First-principles data

Compound, Symmetry, System, Theory, Remark, Result, lab value
zinc-blende GaP, F-43m, at 2 GPa, PBE+D3, doubtful, V/N 20.0 Å³/atom, GaP (F-43m) at ambient pressure: volume 20.24 Å³/atom (diffraction)
O3-NaTiO2, -, -, DFT-PBEsol, -, bulk modulus 135 GPa, -
Mg3ZnO4, #139, +2.4% biaxial strain parallel to (001), DFT-PBEsol, -, transverse wave speed c_T in a polycrystalline solid 4.781 km s⁻¹; θ_D^el 737.6 K, -
TiTaCu2, #187, -, DFT (LDA), doubtful, ⟨v_F⟩ 2.535 10⁵ m/s, -